Computed values

* α-quartz silica: DFT-PBE computed band gap 5.7 eV [measured: band gap 9.0 eV (quartz, approximate)]
* Na2PdC2 in P-3m1: r²SCAN+rVV10 theoretical density 3.33 g/cc, cohesive energy Ec 4.42 eV atom⁻¹
* FeNiP in P-62m: DFT-r2SCAN mean atomic volume 11 Å³/atom
* CaCoAs in Pnma: DFT-r2SCAN theoretical density 4.99 g/cc, cohesive energy Ec 3.92 eV atom⁻¹, total density of states (TDOS) at EF 0.073 per eV per atom
* FeVO3 in Pna21: r²SCAN+U theoretical density 5.22 g/cc, energy above the convex hull of competing phases 85 meV atom⁻¹
* K3Ag3P2 in R-3m: HSEsol net spin moment 0.0 μB/atom
* Zr3TiNi2 in Fmm2: DFT-PBE bulk elastic modulus 123 GPa
* LuI3 (lutetium iodide) in R-3: HSE06+D3 computed lowest direct bandgap 4.03 eV, theoretical density 6.00 g/cc, energy above the convex hull of competing phases -305 meV atom⁻¹ [measured: band gap 4.2 eV, density 5.6 g/cm³ (BiI3 type, single crystal)]
* KTlAl2O4 in P21: DFT-r2SCAN mean atomic volume 15 Å³/atom
* Bi2WO6 (bismuth tungstate) in Aea2, spin-unpolarized: DFT-r2SCAN formation energy -1.8 eV atom⁻¹ [measured: Bi2WO6 (Pca21): formation enthalpy -1441 kJ/mol (oxide-melt solution calorimetry)]
* Zr2Co in I4/mcm: DFT-PBE mean atomic volume 18 Å³/atom [measured: volume 18.62 Å³/atom (diffraction)]
* ThNi2B2 in C2/c, spin-unpolarized: DFT-r2SCAN theoretical density 9.59 g/cc, cohesive energy Ec 6.05 eV atom⁻¹, total density of states (TDOS) at EF 0.516 per eV per atom
* KNi2CrF8 in C2/m: r²SCAN+U+rVV10 formation energy -2.6 eV atom⁻¹
* LuAlO3 (LuAP) in R-3: DFT-HSE06 mean atomic volume 11 Å³/atom
* AcGeO2N in P2_1: DFT-HSE06 computed band gap 4.3 eV
* CsAu(CN)2 in R-3m: r²SCAN+rVV10 mean atomic volume 24 Å³/atom